| compound | symmetry | case | experimental value | theory | remark | result |
|---|---|---|---|---|---|---|
| In2PAs | P3m1 | +1% biaxial strain in the (0001) plane | - | DFT (r2SCAN) | without LO-TO splitting | highest Γ-point phonon frequency 324 cm-1 |
| SnO<sub>2</sub> | P6<sub>4</sub>22 | - | SnO2 (P42/mnm): band gap = 3.6 eV (n-type) | HSE06@PBE | - | calculated direct band gap 3.742 eV |
| Y<sub>2</sub>InGaO<sub>6</sub> | P-6m2 | +1.2% [11-20]/[0001] shear strain | - | PBE0@PBE | - | calculated VBM–CBM gap 4.43 eV |
| YNiGe | Pnma | - | - | DFT (PBE) | - | magnetic moment 0.00 μB/atom |
| FeCoAl<sub>2</sub>As<sub>2</sub> | R-3m | (11-20) plane strained biaxially by -2% | - | MACE-MPA-0 (machine-learned potential) | - | mean atomic volume 14.7 A^3/atom |
| PtNiGe<sub>2</sub> | Pmc2<sub>1</sub> | uniaxial strain ε = -1% along [100] | - | DFT (PBE) | - | mean atomic volume 15.2 A^3/atom |
| Al<sub>5</sub>InSb<sub>6</sub> | P31m | - | - | PET-OMAD-S (machine-learned potential) | - | mean atomic volume 29.9 A^3/atom |
| CuAl2-type CrSb2 | I4/mcm | spins alternating (001) planes | CrSb2 (Pnnm): volume = 22.59 Å³/atom (diffraction) | DFT (PBE) | - | mean atomic volume 21.6 A^3/atom |
| LiBiO<sub>3</sub> | R-3c | - | - | PBE+D3 | - | mean atomic volume 12.6 A^3/atom |
| Li<sub>4</sub>Fe<sub>3</sub>CoO<sub>8</sub> | R-3m | uniaxial strain ε = +0.5% along [0001] | - | DFT (PBE) | - | average DOS within approximately ±0.4 eV of the Fermi level 0.545 states/eV per atom; DOS spin polarization near E<sub>F</sub> 1.35 %; maximum site-projected spin moment 3.704 μ_B |
| Co<sub>4</sub>InAlB<sub>4</sub> | Cmmm | - | - | AM05 | - | calculated VBM–CBM gap 0.00 eV |
| YBiGaN3 | P3m1 | - | - | PET-OMAD-S (machine-learned potential) | without LO-TO splitting | highest Γ-point phonon frequency 569 cm-1 |